DFT results

PET-OMat-S+D3(BJ) (machine-learned potential) run on MgZnO2 (P3m1), 1 + 1 superlattice finished: V/N = 12.0 Å³ per atom
PBEsol run on AgAuPdSe (C2/m, no. 12), superlattice with a 2 + 2 repeat finished: V/N = 17.6 Å³ per atom
PBEsol run on CoGeSr2 (R3m, no. 160) finished: V/N = 29.8 Å³ per atom
PBEsol run on O3Sr2V (P-3m1, no. 164) (remark: not the ground state) finished: V/N = 13.8 Å³ per atom
HSE06 run on AgCuN4P2 (P222_1, no. 17), superlattice with a 2 + 2 repeat finished: V/N = 10.3 Å³ per atom
MACE-MPA-0 (machine-learned potential) run on CaCdO6Si2 (P4/mmm, no. 123), superlattice with a 1 + 1 repeat finished: V/N = 9.4 Å³ per atom
PBEsol run on AgCu2Pt (P2/m, no. 10), superlattice with a 3 + 3 repeat finished: V/N = 13.8 Å³ per atom
r2SCAN run on CaGa8La2Mg (P-4m2, no. 115), superlattice with a 2 + 2 repeat finished: V/N = 20.9 Å³ per atom
PET-OMat-S (machine-learned potential) run on scheelite-type barium molybdate (I4_1/a, no. 88) finished: V/N = 17.4 Å³ per atom; vs measured: volume = 16.67 Å³/atom (298 K, diffraction)
MACE-MPA-0 (machine-learned potential) run on tetragonal barium peroxide finished: V/N = 17.4 Å³ per atom; vs measured: volume = 16.33 Å³/atom (diffraction)
PET-OMat-S (machine-learned potential) run on CCu3 (R-3c, no. 167) finished: V/N = 11.5 Å³ per atom
optB86b-vdW run on Pb2SeS (R-3m), 1 + 1 superlattice finished: V/N = 27.7 Å³ per atom
MACE-MPA-0+D3(BJ) (machine-learned potential) run on BiGaGeSe (P3m1, no. 156) finished: V/N = 28.0 Å³ per atom
PET-OMAD-S (machine-learned potential) run on H8LuSrY (Pmm2, no. 25), superlattice with a 2 + 2 repeat finished: V/N = 13.7 Å³ per atom
HSE12+SOC run on Hf4AgHgN2 (P-3m1), 2 + 2 superlattice finished: V/N = 16.3 Å³ per atom
HSE06 run on AgAuIn4 (P-3m1, no. 164), superlattice with a 4 + 4 repeat finished: V/N = 22.9 Å³ per atom